| compound | symmetry | system | functional | remark | result | experiment |
|---|---|---|---|---|---|---|
| Ir5Cr | #65 | - | HSE06 | - | net magnetization 0.16 Bohr magnetons per atom | - |
| Zr3SSe5 | Cm | - | LDA | - | calculated band gap Eg 0.24 eV | - |
| GaAg3Sr (100) surface | #107 | 7.0 Å slab | MS-B86bl | - | E_vac − EF 3.58 eV | - |
| ZnAg2Sr | #166 | - | PBEsol | - | wavenumber of the lowest-lying optical phonon at the Brillouin zone centre (negative if imaginary) 61.37 cm-1 | - |
| NiPdScMg | #216 | neutral V_Ni center, 32-atom cell, chemical potentials of the pure elements | LDA | doubtful: it includes the strain energy of another functional's geometry | ΔEf 0.77 eV | - |
| MgRh4Ge6 | I-42m | (001) surface, 13.6 Å film | r2SCAN | - | E_vac − EF 5.08 eV | - |
| ordered In0.4Ga0.6Sb | #22 | - | HSE06 | - | calculated largest energy gap near the Fermi level 0.413 eV; calculated gap between the highest occupied and lowest unoccupied levels 0.413 eV | In0.4Ga0.6Sb (alloy, F-43m): band gap = 0.4 eV (polycrystal, 300 K, electrical and optical) |
| L12 CrPt3 | Pm-3m | Ge substituting for Cr, 1 in 8 | N12 | - | density of electronic states g(E) within roughly 0.4 eV on either side of the Fermi level 1.126 states/eV per atom; spin polarization ratio near the Fermi energy 54.90 %; net magnetic moment of the simulation cell (spin only) 19.27 μB; maximum site-projected spin moment 2.649 μB | - |
| CsClF6 (11-20) surface | #148 | 7.9 Å slab | PBEsol | - | surface formation energy 0.05 J m⁻² | - |
| IrSF | - | Ni_Ir center in a sheet, 1 out of 12 | r2SCAN | - | lattice constant a 3.344 Å; thickness between the outermost atoms 2.362 Å; average bond length at the dopant site (6 nearest neighbors) 2.221 Å; ΔA_atom/A_atom -0.445 % | - |
| Ga8Ni4Ca | #12 | Cd_Ga center (site 3 of 4), 1 out of 16 | r2SCAN | - | substitutional energy 0.75 eV | - |
| Sr2Cu4ZnSi3 | C222 | - | BLYP | - | density of electronic states g(E) within roughly 0.4 eV on either side of the Fermi level 0.401 states/eV per atom | - |
| SrSiO3 | Pm-3m | Se substituting for O, 1 in 24 | LDA | doubtful: it includes the strain energy of another functional's geometry | substitutional energy 8.31 eV | - |
| RuNa5O4 | #12 | - | HSE06 | - | ρ 3.218 g/cm3; average distance from each atom to its closest neighbor 2.123 Å; lattice constant a 5.486 Å; b 10.13 Å; unit cell dimension c 5.517 Å; conventional-cell β 109.5 ° | - |
| FePt5 | P-62m | - | HSE06 | doubtful: it includes the strain energy of another functional's geometry | formation energy -0.26 eV/atom | - |
| BaSr2O | Fd-3m | neutral Sr vacancy, 32-atom cell | LDA | - | calculated gap between the highest occupied and lowest unoccupied levels 0.000 eV | - |
| InYO3 | #185 | Ta_Y center (site 2 of 2), 1 out of 6 | optB86b-vdW | doubtful: it includes the strain energy of another functional's geometry | substitutional energy 3.50 eV | - |
| ZrSrSbAsO8 | #8 | - | PBE0-1/3 | - | atomic volume 15.8 Å^3/atom | - |
| Sr2Pt4Zn3Ga | P-4m2 | neutral Pt vacancy (site 1 of 3), 30-atom cell, from the pure elements | r2SCAN+SOC | doubtful: it includes the strain energy of another functional's geometry | ΔEf 1.51 eV | - |
| Co3SrGe2 | #191 | - | rev-vdW-DF2 | - | density of electronic states g(E) within roughly 0.4 eV on either side of the Fermi level 0.918 states/eV per atom | - |
| Sc8Co3Au3Cu2 | I4/mmm | - | PET-OMat-S (machine-learned potential) | - | bulk elastic modulus 99 GPa | - |
| GaAu2LaSi (100) surface | #129 | 8.7 Å slab | HSE06 | - | E_vac − EF 4.19 eV | - |
| ordered Ga0.25Al0.75N | #115 | neutral V_Al center (site 2 of 2), 32-atom simulation cell | DD-PBE0 | doubtful | calculated largest energy gap near the Fermi level 1.954 eV | Ga0.25Al0.75N (alloy, wurtzite, P63mc): band gap = 5.25 eV (film, 300 K, deep-UV photoluminescence) |
| SnLa2CaN | #123 | neutral V_Sn center, 30-atom simulation cell | r2SCAN-L | - | density of electronic states g(E) within roughly 0.4 eV on either side of the Fermi level 0.603 states/eV per atom | - |